{"compound": "BaMg2P2", "space_group": "P-3m1", "method": "r²SCAN", "bulk elastic modulus [GPa]": 55}
{"compound": "CdAl4Sb4S", "space_group": "R3m", "system": "(11-20) surface", "method": "r2SCAN+rVV10", "surface energy γ [J/m2]": 0.70}
{"compound": "Ca3Al2P4", "space_group": "C2/c", "method": "HSE06", "computed lowest direct bandgap [eV]": 1.93}
{"compound": "Mn2Co3Si", "space_group": "P63/mmc", "system": "(10-13)-oriented surface", "method": "r²SCAN", "surface energy γ [J/m2]": 2.18}
{"compound": "A15 V3Sb", "space_group": "Pm-3n", "method": "PBEsol+DMFT at 600 K with a fixed double counting", "magnetic-ion PDOS normalized to the total DOS at the poorer DMFT gap edge (0 when the gap is absent or determined by a wide band) [%]": 0.00}
{"compound": "Ba2Ca(BO3)2", "space_group": "C2/m", "method": "HSE06", "computed lowest direct bandgap [eV]": 5.90}
{"compound": "Ni5Al3", "space_group": "Cmmm", "method": "r²SCAN", "shear modulus G [GPa]": 86, "Young modulus [GPa]": 223, "experiment": "Young's modulus 196 GPa"}
{"compound": "MgAl10O16", "space_group": "R3m", "system": "(0001)-oriented surface", "method": "r²SCAN", "surface energy γ [J/m2]": 1.29}
{"compound": "LaCu3Ru4O12", "space_group": "Im-3", "method": "r²SCAN", "V/N [Å³ per atom]": 10.4}
{"compound": "TiTaSi", "space_group": "Fddd", "system": "(133)-oriented surface", "method": "r²SCAN", "electron work function [eV]": 4.16}
{"compound": "Rb2SrBe2H8", "space_group": "R-3m", "method": "HSE06", "computed E_gap [eV]": 5.43}
{"compound": "As4S3", "space_group": "Pnma", "system": "(102) surface", "method": "r2SCAN+rVV10", "surface energy γ [J/m2]": 0.16}
{"compound": "Ag2SiTe3", "space_group": "Imm2", "method": "r2SCAN+rVV10", "formation energy from the elements [eV per atom]": -0.04}
{"compound": "SrBe2N2", "space_group": "I4/mcm", "method": "r²SCAN", "V/N [Å³ per atom]": 11.8, "experiment": "volume 11.93 Å³/atom (diffraction)"}
{"compound": "Y2BeO4", "space_group": "Pnma", "method": "HSE06", "computed lowest direct bandgap [eV]": 5.80, "computed SOC-corrected band gap [eV]": 5.80, "density [g/cm^3]": 4.59, "decomposition energy (negative if stable) [meV/atom]": 27}
{"compound": "Cs2LiScCl6", "space_group": "R-3m", "method": "r²SCAN", "bulk elastic modulus [GPa]": 21}
{"compound": "Ag3F8", "space_group": "P21/c", "system": "(11-1)-oriented surface", "method": "r²SCAN", "valence band maximum below the vacuum level [eV]": 8.74}
{"compound": "Mn3Fe", "space_group": "Pmmm", "system": "(012) surface", "method": "r²SCAN", "surface energy γ [J/m2]": 1.92}
{"compound": "Fe3B2", "space_group": "P4/mbm", "system": "(111) surface", "method": "PBEsol", "surface energy γ [J/m2]": 2.98}
{"compound": "Cr3BO6", "space_group": "Pnma", "method": "r²SCAN", "bulk elastic modulus [GPa]": 220}
{"compound": "Ac3CoO6", "space_group": "Cmc21", "method": "r²SCAN", "computed E_gap [eV]": 0.88}
{"compound": "rocksalt yttrium antimonide", "method": "PBEsol", "V/N [Å³ per atom]": 28.6, "experiment": "volume 29.28 Å³/atom (diffraction)"}
{"compound": "K2GeTe4", "space_group": "P21/c", "method": "HSEsol", "formation energy from the elements [eV per atom]": -0.61}
{"compound": "Gd2CoSn4", "space_group": "Amm2", "method": "PBEsol+DMFT at 600 K with a fixed double counting, paramagnetic", "charge gap of the paramagnetic DMFT solution [eV]": 0.0, "ratio of the DMFT effective mass to the band mass": 1.18, "DMFT-calculated electronic heat capacity coefficient per f.u. [mJ/(mol K²)]": 10.6, "DMFT local moment μ_loc (instantaneous) [μB]": 1.372, "local magnetic moment at long times in dynamical mean-field theory [μB]": 0.21}